First-principles data

GeSi4C (Imm2)
functional: DFT-PBE
electronic DOS in a window of about ±0.2 eV centered on the Fermi energy: 0.044 states/eV per atom

BaSe2 (C2/c)
functional: DFT (r2SCAN)
average volume per atom: 33.7 Å³/atom
experiment: volume 33.10 Å³/atom (diffraction)

(110) AlN surface (Fm-3m), 22.9 Å thin film
functional: PET-OMat-S (machine-learned potential)
surface formation energy: 3.12 J/m^2

(11-20) ordered AlP0.5As0.5 surface (R3m), 7.9 Å thin film
functional: DFT (r2SCAN)
electron affinity χ: 4.29 eV

3R-MoS2 (R3m), sheet, 1 layer
functional: DFT (LDA)
electron affinity χ: 4.31 eV
experiment: MoS2 (P63/mmc): electron affinity 4 eV

InGaSeTe (Cm), isolated sheet, 1 layer thick
functional: HSE06@PBE
remark: doubtful
electron affinity χ: 3.98 eV

InGa4N5 (I-4), C substituting for N (next to 4 Ga), 1 in 15
functional: DFT (r2SCAN)
remark: doubtful: the moment doesn't fit the electron count, so bands are partly filled on this k-mesh
net spin magnetic moment per cell: 0.777 Bohr magnetons
maximum local spin moment: 0.169 Bohr magnetons

(11-20) NaYF4 surface (R-3m), 5.7 Å thin film
functional: DFT (LDA)
remark: doubtful
slab thickness d between the centres of the outermost atoms: 4.736 Å

KLaTi2O6 (P4/mmm), Hf substituting for La, 1/4 substitution
functional: DFT (r2SCAN)
a-axis lattice constant: 3.907 Å
length of lattice vector c: 7.727 Å
mean dopant-site bond length (CN = 12): 2.573 Å
relative change in mean atomic volume: -1.392 %

AlB3N4 (Pm), Hg substituting for Al, 1/4 substitution
functional: mBJ
net spin magnetic moment per cell: 1 Bohr magnetons
maximum local spin moment: 0.370 Bohr magnetons

ZrO2 (Pca21), neutral O-site vacancy (3-fold site), supercell of 24 atoms, under oxygen-rich conditions
functional: DFT-PBEsol
E_f: 6.18 eV

(100) Ag3In surface (C2/m), 5.0 Å thin film
functional: DFT (r2SCAN)
calculated band gap: 0.00 eV

pyrite-type NiS2, Co substituting for Ni, 1/8 substitution
functional: DFT-PBEsol
a-axis lattice constant: 5.504 Å
mean dopant-site bond length (CN = 6): 2.265 Å
relative change in mean atomic volume: -0.895 %

TiSnSiO6 (P1)
functional: DFT-PBE
remark: doubtful: it includes the strain energy of another functional's geometry
ΔHf: -2.32 eV/atom

(100) tetragonal HfO2 surface, 3.6 Å thin film
functional: DFT (r2SCAN)
valence band maximum below the vacuum level: 6.51 eV

ordered In0.5Al0.5O (P63/mmc), neutral Al-site vacancy, periodic cell with 32 atoms
functional: DFT-PBEsol
remark: doubtful: the moment doesn't fit the electron count, so bands are partly filled on this k-mesh
calculated highest occupied to lowest unoccupied eigenvalue gap: 0.000 eV